[r2SCAN] Ta₄WC₅(110) surface (No. 139), 8.8 Å thick film: density of states within about 0.2 eV of the Fermi level = 0.373 states/eV per atom
[OFR2] CaLa₂Cu₃ (No. 123) (remark: doubtful: it includes the strain energy of another functional's geometry): formation energy = -0.08 eV/atom
[rMS-RPBEl] Cs₃IrO₄ (No. 139), Cl atom occupying an O lattice site (Cl_O), substituted fraction x = 1/16: net spin moment of the cell = 7.001 μB, largest spin moment on one atom = 0.944 μB
[r²SCAN0] Li14P2N6O3 (P-3): calculated widest gap near the Fermi level = 6.339 eV, calculated gap between filled and empty levels = 6.339 eV
[TASK] Y₂CuTe(110) surface (No. 63), 7.9 Å thick film: work function = 2.23 eV
[r2SCAN] MgZr₃Co₂ (No. 123) (remark: doubtful: it includes the strain energy of another functional's geometry): formation energy = -0.16 eV/atom
[PET-MAD-S 1.6 (machine-learned potential)] Ta₃Pd₂ (No. 139): formation energy = -0.28 eV/atom
[SevenNet-0 (machine-learned potential)] Ag₄CuPd₅ (No. 38): volume = 16.0 Å³/atom
[r2SCAN] CaInCl₃ (No. 63), Pb atom occupying an In lattice site (Pb_In), substituted fraction x = 1/6: net spin moment of the cell = 1 μB, largest spin moment on one atom = 0.344 μB
[HSE06] CrB-type molybdenum monoboride(100) surface, 9.4 Å thick film: work function = 4.35 eV
[HISS] RbHgF₂Br(110) surface (No. 11), 11.7 Å thick film: ionization energy = 8.14 eV
[SCAN+rVV10] CaFeB (No. 129), neutral interstitial B (Bᵢ), supercell size: 24 atoms: density of states within about 0.4 eV of the Fermi level = 0.522 states/eV per atom, spin polarisation near the Fermi level = -33.49 %, net spin moment of the cell = 11.28 μB, largest spin moment on one atom = 1.768 μB
[SevenNet-l3i5 (machine-learned potential)] HfZr₆C₂N₅ (No. 44), P atom occupying a N lattice site (P_N) (site 4 of 5), substituted fraction x = 1/10: substitution energy = 1.80 eV
[r2SCAN] alpha-SnO (P4/nmm), sheet, 2 layers: calculated smallest direct gap = 2.562 eV; vs experimental value: bulk SnO (P4/nmm): smallest direct gap 2.27 eV
[r2SCAN] Hf₂CrIn(110) surface (No. 123), 11.5 Å thick film (remark: doubtful): work function = 4.53 eV
[r2SCAN] PtNiCu₃(110) surface (No. 44), 4.2 Å thick film: work function = 5.17 eV
[PET-OMAD-S (machine-learned potential)] InAl₂BAs₄ (No. 160): bulk modulus = 70 GPa
[HSE06+D3(BJ)] ordered SnS₁.₆Se₀.₄ (No. 164), Ge atom occupying a Sn lattice site (Ge_Sn) (site 1 of 3), substituted fraction x = 1/15: calculated widest gap near the Fermi level = 1.344 eV, calculated gap between filled and empty levels = 1.344 eV; vs experimental value: undoped SnS1.6Se0.4 (alloy, P-3m1): optical gap 1.9 eV (300 K, piezoreflectance)
[HSE06] MoAl(001) surface (No. 227), 7.7 Å thick film: density of states within about 0.2 eV of the Fermi level = 0.651 states/eV per atom
[HSE06] lithium hexafluoroplatinate(IV) (No. 136): calculated band gap = 4.75 eV
[HSE06] LiAg₂SbS₄ (No. 82), neutral vacant Ag site (Va_Ag) (site 2 of 2), 32-atom cell, chemical potentials of the pure elements (remark: doubtful: it includes the strain energy of another functional's geometry): formation energy = 2.03 eV
[rMS-RPBEl] Pd2InAl, (110) film, about 9 Å thick, with Hf for the outermost Al: work function = 3.98 eV
[LDA] Sc₃BiTe₂(110) surface (No. 139), 8.8 Å thick film: work function = 3.68 eV
[r2SCAN] ordered Mg₀.₅Zn₁.₅LaGa₂ (No. 21), Ge atom occupying a Ga lattice site (Ge_Ga) (site 2 of 3), substituted fraction x = 1/12: lattice constant a = 6.141 Å, lattice constant b = 6.152 Å, lattice constant c = 10.74 Å, mean distance from the doped site to its 4 nearest neighbours = 2.588 Å, change in volume per atom = 0.118 %